Simulation summary

[r2SCAN] Ru1 Y5 (space group #12): highest magnetic moment on any atom = 0.53 μB, magnetic polarization J = 0.00 T, absolute value of the spin polarization at EF = 0.00 %, energetic preference for ferromagnetism over the lowest-lying alternative ordering = -17 meV per magnetic atom
[r2SCAN] Ca2FeO3Cl (space group P4/nmm): highest magnetic moment on any atom = 3.60 μB, magnetic polarization J = 0.00 T, energetic preference for ferromagnetism over the lowest-lying alternative ordering = -283 meV per magnetic atom [measured: ordered moment 3.89 μB (for Fe, at 4 K, by neutron diffraction, on a powder)]
[r²SCAN+U] Hf2 Mo1 O6 (space group #2) (remark: the magnetic order is undecided): highest magnetic moment on any atom = 1.15 μB, magnetic polarization J = 0.23 T, energetic preference for ferromagnetism over the lowest-lying alternative ordering = 0.0 meV per magnetic atom
[r2SCAN] Co8 Hf2 Nb1 Sc1 (space group #160): highest magnetic moment on any atom = 1.42 μB, magnetic polarization J = 0.62 T, absolute value of the spin polarization at EF = 18 %, energetic preference for ferromagnetism over the lowest-lying alternative ordering = 11 meV per magnetic atom
[r2SCAN] Zr4Co7Si6 (space group Im-3m): highest magnetic moment on any atom = 0.37 μB, magnetic polarization J = 0.04 T, absolute value of the spin polarization at EF = 63 %, energetic preference for ferromagnetism over the lowest-lying alternative ordering = 10 meV per magnetic atom
[r2SCAN] Sc6IrZnO (space group F-43m): highest magnetic moment on any atom = 0.07 μB, magnetic polarization J = 0.07 T, absolute value of the spin polarization at EF = 13 %
[r2SCAN] Co1 Mn3 Si4 (space group #146): highest magnetic moment on any atom = 2.10 μB, magnetic polarization J = 0.79 T, absolute value of the spin polarization at EF = 58 %, energetic preference for ferromagnetism over the lowest-lying alternative ordering = 34 meV per magnetic atom
[r2SCAN] Hf1 Mn2 (space group #194): highest magnetic moment on any atom = 3.19 μB, magnetic polarization J = 0.00 T, absolute value of the spin polarization at EF = 0.00 %, energetic preference for ferromagnetism over the lowest-lying alternative ordering = -199 meV per magnetic atom
[r2SCAN] In1 Ti6 Zn5 (space group #71) (remark: the magnetic order is undecided): highest magnetic moment on any atom = 0.81 μB, magnetic polarization J = 0.36 T, absolute value of the spin polarization at EF = 9 %, energetic preference for ferromagnetism over the lowest-lying alternative ordering = 1 meV per magnetic atom
[r2SCAN] Sc5O2 (space group C2/c): highest magnetic moment on any atom = 0.27 μB, magnetic polarization J = 0.00 T, absolute value of the spin polarization at EF = 0.00 %
[r2SCAN] orthorhombic MnNiGe (space group Pnma): highest magnetic moment on any atom = 3.53 μB, magnetic polarization J = 0.98 T, absolute value of the spin polarization at EF = 3 %, energetic preference for ferromagnetism over the lowest-lying alternative ordering = 6 meV per magnetic atom
[r2SCAN] C3 Cr2 V2 (space group #63): highest magnetic moment on any atom = 1.47 μB, magnetic polarization J = 0.00 T, absolute value of the spin polarization at EF = 0.00 %
[r2SCAN] C2 N3 Sc8 (space group #12): highest magnetic moment on any atom = 0.13 μB, magnetic polarization J = 0.15 T, absolute value of the spin polarization at EF = 15 %, energetic preference for ferromagnetism over the lowest-lying alternative ordering = 13 meV per magnetic atom
[r2SCAN] monoclinic bismuth chromite: highest magnetic moment on any atom = 2.39 μB, magnetic polarization J = 0.00 T, energetic preference for ferromagnetism over the lowest-lying alternative ordering = -32 meV per magnetic atom [measured: ordered moment 2.55 μB (for Cr, by neutron diffraction), saturation moment per atom 0.01 μB (in a saturating field, approximate weak net moment of antiferromagnet, below 120 K)]
[r²SCAN+U] Fe7Ti5O18 (space group P1): highest magnetic moment on any atom = 3.94 μB, magnetic polarization J = 0.74 T, energetic preference for ferromagnetism over the lowest-lying alternative ordering = -43 meV per magnetic atom
[r2SCAN] B1 Co4 Y1 (space group #191) (remark: the magnetic order is undecided): highest magnetic moment on any atom = 1.97 μB, magnetic polarization J = 0.76 T, absolute value of the spin polarization at EF = 48 % [measured: ordered moment 0.6 μB (powder, for Co, neutron diffraction), saturation moment per atom 0.442 μB (CeCo4B type, 4.2 K)]
[r²SCAN+U+rVV10] Na3MoO4 (space group Pmn21): highest magnetic moment on any atom = 0.45 μB, magnetic polarization J = 0.00 T, energetic preference for ferromagnetism over the lowest-lying alternative ordering = -5 meV per magnetic atom
[r2SCAN] zincochromite (zinc chromite): highest magnetic moment on any atom = 2.40 μB, magnetic polarization J = 0.00 T, energetic preference for ferromagnetism over the lowest-lying alternative ordering = -38 meV per magnetic atom
[r2SCAN] Sc2In3 (space group P4/m) (remark: the magnetic order is undecided): highest magnetic moment on any atom = 0.11 μB, magnetic polarization J = 0.03 T, absolute value of the spin polarization at EF = 14 %, energetic preference for ferromagnetism over the lowest-lying alternative ordering = 1 meV per magnetic atom
[r²SCAN+U] Mg2 Mn3 O8 (space group #166): highest magnetic moment on any atom = 2.64 μB, magnetic polarization J = 0.79 T, energetic preference for ferromagnetism over the lowest-lying alternative ordering = 1 meV per magnetic atom
[r2SCAN] ScTi2Ga4 (space group I4/mmm): highest magnetic moment on any atom = 0.66 μB, magnetic polarization J = 0.00 T, absolute value of the spin polarization at EF = 0.00 %, energetic preference for ferromagnetism over the lowest-lying alternative ordering = -11 meV per magnetic atom
[r2SCAN] C1 Fe6 Zn2 (space group #123): highest magnetic moment on any atom = 2.85 μB, magnetic polarization J = 1.67 T, absolute value of the spin polarization at EF = 40 %, energetic preference for ferromagnetism over the lowest-lying alternative ordering = 40 meV per magnetic atom
[r2SCAN] Y5Mo2O12 (space group C2/m) (remark: the magnetic order is undecided): highest magnetic moment on any atom = 0.20 μB, magnetic polarization J = 0.05 T, energetic preference for ferromagnetism over the lowest-lying alternative ordering = 0.0 meV per magnetic atom
[r2SCAN] LiVF4 (space group P21/c) (remark: the magnetic order is undecided): highest magnetic moment on any atom = 1.51 μB, magnetic polarization J = 0.36 T, energetic preference for ferromagnetism over the lowest-lying alternative ordering = 0.0 meV per magnetic atom
[r²SCAN+U] strontium hexahydroxocuprate(II) (Sr2Cu(OH)6) (space group #14) (remark: the magnetic order is undecided): highest magnetic moment on any atom = 0.68 μB, magnetic polarization J = 0.00 T, energetic preference for ferromagnetism over the lowest-lying alternative ordering = 0.0 meV per magnetic atom
[r²SCAN+U] B2 Cr1 O6 Y1 (space group #148) (remark: the magnetic order is undecided): highest magnetic moment on any atom = 2.48 μB, magnetic polarization J = 0.34 T, energetic preference for ferromagnetism over the lowest-lying alternative ordering = 0.0 meV per magnetic atom
[r²SCAN+U] Ag1 Mn1 O8 P2 (space group #14): highest magnetic moment on any atom = 2.56 μB, magnetic polarization J = 0.00 T, energetic preference for ferromagnetism over the lowest-lying alternative ordering = -19 meV per magnetic atom
[r²SCAN+U] As1 Cr1 O6 Sn1 (space group #102): highest magnetic moment on any atom = 2.43 μB, magnetic polarization J = 0.00 T, energetic preference for ferromagnetism over the lowest-lying alternative ordering = -1 meV per magnetic atom
[r2SCAN] Mg1 Se8 V4 (space group #216): highest magnetic moment on any atom = 1.56 μB, magnetic polarization J = 0.25 T, energetic preference for ferromagnetism over the lowest-lying alternative ordering = 18 meV per magnetic atom
[r2SCAN] Al4 Co1 Fe3 (space group #139) (remark: the magnetic order is undecided): highest magnetic moment on any atom = 2.22 μB, magnetic polarization J = 0.39 T, absolute value of the spin polarization at EF = 70 %
[r2SCAN] double perovskite Ba2MnReO6: highest magnetic moment on any atom = 4.11 μB, magnetic polarization J = 0.34 T, absolute value of the spin polarization at EF = 100 %, energetic preference for ferromagnetism over the lowest-lying alternative ordering = 88 meV per magnetic atom [measured: saturation moment per atom 0.391 μB]
[r2SCAN] Bi1 Fe2 O1 (space group #141): highest magnetic moment on any atom = 2.88 μB, magnetic polarization J = 0.00 T, absolute value of the spin polarization at EF = 0.00 %, energetic preference for ferromagnetism over the lowest-lying alternative ordering = -88 meV per magnetic atom